{"compound": "stishovite (SiO2)", "space_group": "P42/mnm", "method": "r²SCAN", "density [g/cm³]": 4.266, "mean distance to the nearest neighbour [Å]": 1.762, "lattice constant a [Å]": 4.183, "lattice constant c [Å]": 2.673, "mean distance from the Si site to its 6 nearest neighbours [Å]": 1.778, "experimental value": "density = 4.29 g/cm³ (stishovite, quenched, zero pressure), a = 4.18 Å (stishovite, 296 K, X-ray diffraction)"}
{"compound": "Sr2ZrTaO6", "space_group": "Fm-3m", "system": "constrained to the Ba2ZrTaO6 lattice", "method": "HSE06", "Poisson's ratio (Hill average)": 0.286, "longitudinal speed of sound in a polycrystal [km/s]": 6.318, "transverse speed of sound in a polycrystal [km/s]": 3.459, "elastic Debye temperature [K]": 474.7}
{"compound": "CrCo2PdN", "space_group": "P4/mmm", "system": "+2.4% uniaxial strain along [001], other dimensions held", "method": "PBEsol", "calculated band gap [eV]": 0.00}
{"compound": "CoPt5Zn4", "space_group": "P4/mmm", "system": "+0.5% biaxial strain parallel to (001)", "method": "PBEsol", "density of states within about 0.2 eV of the Fermi level [states/eV per atom]": 0.446, "spin polarisation near the Fermi level [%]": -43.21, "largest spin moment on one atom [μB]": 1.999, "energy relative to the unstrained cell [meV/atom]": 0.510, "mean in-plane stress, positive in tension [GPa]": 1.123}
{"compound": "K2Ag3Br5", "space_group": "C2/m", "method": "r²SCAN", "formation energy [eV/atom]": -1.15}
{"compound": "SrO", "space_group": "P63/mmc", "system": "+1% biaxial strain parallel to (11-20)", "method": "PBEsol", "onset of strong absorption (10 per μm) [eV]": 3.660, "reflectance at 589 nm [%]": 13.03, "refractive index at 589 nm": 2.130, "extinction coefficient at 589 nm": 0.000, "refractive index at 193 nm": 2.028, "extinction coefficient at 193 nm": 0.534, "experimental value": "unstrained SrO (rock-salt, Fm-3m): refractive index = 1.88 (at 535 nm)"}
{"compound": "C2H7N3O2", "space_group": "P-1", "system": "4 GPa", "method": "rev-vdW-DF2", "hole mass (harmonic mean over directions) [m_e]": 2.743}
{"compound": "HfFeSi", "space_group": "P4/nmm", "method": "r²SCAN+rVV10", "density of states within about 0.2 eV of the Fermi level [states/eV per atom]": 0.510}
{"compound": "CdHg3MgSe5", "space_group": "Imm2", "method": "r²SCAN", "formation energy [eV/atom]": -0.58}
{"compound": "NiCO3", "space_group": "R-3c", "system": "[1-100] axis strained by +2%, remaining dimensions unchanged", "method": "SCAN", "remark": "not the ground state", "calculated band gap [eV]": 2.60}
{"compound": "LaF3", "space_group": "P63/mmc", "system": "[0001] axis strained uniaxially by -1%", "method": "MACE-MPA-0 (machine-learned potential)", "volume [Å³/atom]": 13.9, "experimental value": "unstrained LaF3 (P63/mmc): volume = 13.70 Å³/atom (diffraction)"}
{"compound": "HfFe4Al8", "space_group": "I4/mmm", "system": "at 5 GPa", "method": "LDA", "volume [Å³/atom]": 12.8}